Computed values

formula  symmetry  method  result  expt.
LiErGe  P-62m  r²SCAN  average phonon frequency of the Li atoms 365 cm⁻¹; average phonon frequency of the Er atoms 97 cm⁻¹; average phonon frequency of the Ge atoms 150 cm⁻¹  -
ZnSnSb2 (zinc tin antimonide)  I-42d  r2SCAN+rVV10  phonon band center 129 cm⁻¹; Debye temperature from the mean phonon frequency 247 K; largest gap in the phonon spectrum 0 cm⁻¹; zero-point vibrational energy 23.9 meV atom⁻¹; gravimetric heat capacity at constant volume (298 K) 0.224 J g⁻¹ K⁻¹  Debye temperature = 243 K (polycrystal, from elastic constants, from pulse-echo speeds of sound extrapolated to zero porosity)
K2P3  Fmmm  r2SCAN+rVV10  average phonon frequency of the K atoms 113 cm⁻¹; average phonon frequency of the P atoms 248 cm⁻¹  -
Zn2TeS  Cm  r²SCAN  average phonon frequency of the Zn atoms 142 cm⁻¹; average phonon frequency of the Te atoms 122 cm⁻¹; average phonon frequency of the S atoms 254 cm⁻¹  -
PdCrO4  Cmmm  r²SCAN  average phonon frequency of the Pd atoms 271 cm⁻¹; average phonon frequency of the Cr atoms 295 cm⁻¹; average phonon frequency of the O atoms 482 cm⁻¹  -
LiBa3IrO6  C2/c  r²SCAN  average phonon frequency of the Li atoms 257 cm⁻¹; average phonon frequency of the Ba atoms 110 cm⁻¹; average phonon frequency of the Ir atoms 187 cm⁻¹; average phonon frequency of the O atoms 366 cm⁻¹  -
ScMoO4F  C2/m  r²SCAN  average phonon frequency of the Sc atoms 280 cm⁻¹; average phonon frequency of the Mo atoms 303 cm⁻¹; average phonon frequency of the O atoms 426 cm⁻¹; average phonon frequency of the F atoms 292 cm⁻¹  -
V8C7  P4332  r²SCAN  average phonon frequency of the V atoms 294 cm⁻¹; average phonon frequency of the C atoms 632 cm⁻¹  -
KNaNbOF5  P4/nmm  r²SCAN  average phonon frequency of the K atoms 118 cm⁻¹; average phonon frequency of the Na atoms 206 cm⁻¹; average phonon frequency of the Nb atoms 266 cm⁻¹; average phonon frequency of the O atoms 411 cm⁻¹; average phonon frequency of the F atoms 274 cm⁻¹  -
ThRu4P12  Im-3  r²SCAN  phonon band center 294 cm⁻¹; Debye temperature from the mean phonon frequency 563 K; largest gap in the phonon spectrum 16 cm⁻¹; zero-point vibrational energy 54.6 meV atom⁻¹; gravimetric heat capacity at constant volume (298 K) 0.352 J g⁻¹ K⁻¹  -
La4MnOS6  P63mc  r²SCAN  average phonon frequency of the La atoms 110 cm⁻¹; average phonon frequency of the Mn atoms 130 cm⁻¹; average phonon frequency of the O atoms 350 cm⁻¹; average phonon frequency of the S atoms 208 cm⁻¹  -
KMgMnCl6  C2/c  r2SCAN+U+rVV10  average phonon frequency of the K atoms 112 cm⁻¹; average phonon frequency of the Mg atoms 241 cm⁻¹; average phonon frequency of the Mn atoms 208 cm⁻¹; average phonon frequency of the Cl atoms 164 cm⁻¹  -
Sc2AlVO6  R3  r2SCAN+U  average phonon frequency of the Sc atoms 279 cm⁻¹; average phonon frequency of the Al atoms 393 cm⁻¹; average phonon frequency of the V atoms 303 cm⁻¹; average phonon frequency of the O atoms 449 cm⁻¹  -
TlAs2O6  P-31m  r²SCAN  average phonon frequency of the Tl atoms 75 cm⁻¹; average phonon frequency of the As atoms 310 cm⁻¹; average phonon frequency of the O atoms 501 cm⁻¹  -
CoGe  Pnma  r²SCAN  phonon band center 208 cm⁻¹; Debye temperature from the mean phonon frequency 399 K; largest gap in the phonon spectrum 0 cm⁻¹; zero-point vibrational energy 38.7 meV atom⁻¹; gravimetric heat capacity at constant volume (298 K) 0.347 J g⁻¹ K⁻¹  CoGe (P213): Debye temperature = 403 K (calorimetric, T^3 term of the low-temperature heat capacity)
orthorhombic dineodymium trisulfide  -  r²SCAN  average phonon frequency of the Nd atoms 112 cm⁻¹; average phonon frequency of the S atoms 225 cm⁻¹  -
KMgBi  P4/nmm  r2SCAN+rVV10  average phonon frequency of the K atoms 103 cm⁻¹; average phonon frequency of the Mg atoms 201 cm⁻¹; average phonon frequency of the Bi atoms 69 cm⁻¹  -
Rb2AgNbSe4  Fddd  r2SCAN+rVV10  average phonon frequency of the Rb atoms 66 cm⁻¹; average phonon frequency of the Ag atoms 88 cm⁻¹; average phonon frequency of the Nb atoms 225 cm⁻¹; average phonon frequency of the Se atoms 133 cm⁻¹  -
La2B4O9  P-1  r²SCAN  average phonon frequency of the La atoms 141 cm⁻¹; average phonon frequency of the B atoms 843 cm⁻¹; average phonon frequency of the O atoms 536 cm⁻¹  -
BaAgScTe3  Cmcm  r2SCAN+rVV10  average phonon frequency of the Ag atoms 89 cm⁻¹; average phonon frequency of the Ba atoms 76 cm⁻¹; average phonon frequency of the Sc atoms 152 cm⁻¹; average phonon frequency of the Te atoms 99 cm⁻¹  -
BaVO2(AsO4)  P21/c  r²SCAN  average phonon frequency of the Ba atoms 93 cm⁻¹; average phonon frequency of the V atoms 365 cm⁻¹; average phonon frequency of the As atoms 324 cm⁻¹; average phonon frequency of the O atoms 450 cm⁻¹  -
C10H16CoO10  P-1  r2SCAN+U+rVV10  average phonon frequency of the Co atoms 202 cm⁻¹; average phonon frequency of the H atoms 1676 cm⁻¹; average phonon frequency of the C atoms 883 cm⁻¹; average phonon frequency of the O atoms 482 cm⁻¹  -
GaAlN2  P3m1  r²SCAN  average phonon frequency of the Ga atoms 247 cm⁻¹; average phonon frequency of the Al atoms 429 cm⁻¹; average phonon frequency of the N atoms 612 cm⁻¹  -
Gd2MgIrO6  P21/c  r²SCAN  average phonon frequency of the Gd atoms 124 cm⁻¹; average phonon frequency of the Mg atoms 348 cm⁻¹; average phonon frequency of the Ir atoms 191 cm⁻¹; average phonon frequency of the O atoms 421 cm⁻¹  -